{"compound": "KNb3O8 (potassium triniobate)", "space_group": "Cmcm", "method": "DFT-HSE06", "calculated direct gap Eg^dir [eV]": 4.35}
{"compound": "CsLaP4O12", "space_group": "P21", "system": "on the r2SCAN structure", "method": "B3LYP", "calculated direct gap Eg^dir [eV]": 7.44}
{"compound": "cotunnite-type lead(II) bromide", "space_group": "Pnma", "system": "geometry optimized at the r²SCAN+rVV10 level", "method": "G0W0 from PBE", "calculated direct gap Eg^dir [eV]": 4.57, "experiment": "band gap = 4.1 eV (8 K, two-photon excitation spectroscopy)"}
{"compound": "MgNb2O6", "space_group": "Pbcn", "method": "B3LYP", "calculated direct gap Eg^dir [eV]": 5.49, "experiment": "optical gap = 4.2 eV (single crystal, 15 K, optical absorption edge)"}
{"compound": "K3B6O10Cl (KBOC)", "space_group": "R3m", "method": "r²SCANh", "calculated direct gap Eg^dir [eV]": 6.89}
{"compound": "scheelite-type PWO", "system": "with r2SCAN cell and atomic positions", "method": "HISS", "calculated direct gap Eg^dir [eV]": 5.07, "experiment": "band gap = 3.9 eV (scheelite)"}
{"compound": "ε-iron monosilicide", "space_group": "P213", "method": "r²SCAN+D4", "calculated direct gap Eg^dir [eV]": 0.34, "experiment": "smallest direct gap = 0.08 eV (single crystal, 4.2 K, infrared reflectivity and THz spectroscopy)"}
{"compound": "high-temperature Ru2Ge3", "method": "PBE0", "calculated direct gap Eg^dir [eV]": 1.41, "experiment": "band gap = 0.34 eV (tetragonal high-temperature phase, high-temperature phase, gap derived from resistivity, resistivity vs temperature)"}
{"compound": "Mg2GeSe4", "space_group": "Pnma", "method": "DFT (LDA)", "calculated direct gap Eg^dir [eV]": 1.46, "experiment": "band gap = 2.02 eV (orthorhombic, single crystal)"}
{"compound": "CdCl2-type cobalt(II) chloride", "method": "HSEsol", "calculated direct gap Eg^dir [eV]": 4.03, "experiment": "optical gap = 3.35 eV (single crystal, charge-transfer absorption edge)"}
{"compound": "spinel silicon nitride", "system": "with r2SCAN cell and atomic positions", "method": "QSGW", "calculated direct gap Eg^dir [eV]": 6.39, "experiment": "band gap = 4.8 eV (cubic spinel, powder, soft X-ray absorption and emission spectroscopy)"}
{"compound": "grossite (CA2)", "method": "DFT-HSE06", "calculated direct gap Eg^dir [eV]": 5.82}
{"compound": "double perovskite barium magnesium tungstate", "system": "with r2SCAN cell and atomic positions", "method": "r²SCANh", "calculated direct gap Eg^dir [eV]": 4.18}
{"compound": "NiSO4 (nickel(II) sulfate)", "space_group": "Cmcm", "method": "B3LYP", "calculated direct gap Eg^dir [eV]": 4.97}
{"compound": "CoPS3 (cobalt phosphorus trisulfide)", "space_group": "C2/m", "method": "HSE06+D3", "remark": "D3 may have made this false", "calculated direct gap Eg^dir [eV]": 2.80}
{"compound": "Bi2Cs3I6Cl3", "space_group": "P-3m1", "system": "geometry optimized at the r²SCAN+rVV10 level", "method": "B3LYP", "remark": "it relaxed far from the starting structure", "calculated direct gap Eg^dir [eV]": 3.07, "experiment": "optical gap = 2.07 eV"}
{"compound": "Ruddlesden–Popper Sr3Ti2O7", "space_group": "I4/mmm", "method": "rev-vdW-DF2", "calculated direct gap Eg^dir [eV]": 2.19}
{"compound": "K3YF6", "space_group": "P21/c", "method": "DFT-HSE06", "calculated direct gap Eg^dir [eV]": 8.68}
{"compound": "half-Heusler NiYSb", "method": "r²SCAN+D3", "calculated direct gap Eg^dir [eV]": 1.32}
{"compound": "alpha-cesium antimony chloride", "space_group": "P321", "system": "geometry optimized at the r²SCAN+rVV10 level", "method": "HSE06 with spin-orbit coupling", "calculated direct gap Eg^dir [eV]": 2.80, "experiment": "Cs3Sb2Cl9 (orthorhombic beta phase, Pnma): optical gap = 2.98 eV (UV-vis diffuse reflectance)"}
{"compound": "α-AgGaO2", "space_group": "R-3m", "method": "B3LYP", "calculated direct gap Eg^dir [eV]": 3.59, "experiment": "AgGaO2 (β, cristobalite structure, Pna21): band gap = 2.18 eV"}
{"compound": "delta-cesium lead triiodide", "system": "geometry optimized at the r²SCAN+rVV10 level", "method": "G0W0 from r²SCAN, plus r²SCAN's shift by spin-orbit coupling", "calculated direct gap Eg^dir [eV]": 3.33}
{"compound": "Cs2Ba3(P2O7)2", "space_group": "P212121", "method": "DFT-PBEsol", "calculated direct gap Eg^dir [eV]": 4.92}
{"compound": "InCl3 (indium(III) chloride)", "space_group": "C2/m", "method": "DFT (LDA)", "calculated direct gap Eg^dir [eV]": 3.39}